First-principles data

| Compound | Symmetry | Case | Functional | Remark | Calculated E<sub>g</sub> [eV] | experimental value |
|---|---|---|---|---|---|---|
| monoclinic aluminum tantalate | Cm | at the lattice parameters of VTaO<sub>4</sub> | HSE03 | - | 4.58 | - |
| trigonal Hg<sub>6</sub>S<sub>5</sub>Te | P3m1 | - | PBE0 | doubtful: the run may have ended in a false, metastable or unconverged electronic or spin state | 0.76 | - |
| tetragonal O<sub>6</sub>SnSr<sub>2</sub>Ti | P4/mmm | - | r2SCAN | - | 2.39 | - |
| WS3 | P-421m | at 0.5 GPa | HSE06 | - | 1.24 | - |
| monoclinic CdSb<sub>4</sub> | P2<sub>1</sub>/c | - | PBEsol | - | 0.00 | - |
| orthorhombic BiLi<sub>2</sub>S<sub>4</sub>Sb | Pmma | P = 0.5 GPa | LDA | - | 0.00 | - |
| tetragonal calcium titanate perovskite | - | biaxially strained by +2% in the (001) plane, cell otherwise fixed | PBE+rVV10L | - | 2.14 | unstrained CaTiO3 (Pnma): band gap 3.4 eV (single crystal) |
| rhombohedral Ge<sub>5</sub>SiSn<sub>2</sub> | R3m | - | r2SCAN+rVV10 | - | 0.00 | - |
| Al4PAs2Sb | Pm | - | HSE06@PBE | - | 1.57 | - |
| defect chalcopyrite zinc gallium selenide | - | -2% (001) biaxial strain | PBEsol | - | 1.42 | unstrained ZnGa2Se4 (defect chalcopyrite, I-4): band gap 2.2 eV (298 K, approximate) |
| orthorhombic yttrium orthoaluminate | Imma | +1% (001) biaxial strain | PBE | - | 4.48 | - |
| boron nitride | - | 2D slab, biaxially strained in plane by +1.6% | HSE06 | - | 5.65 | - |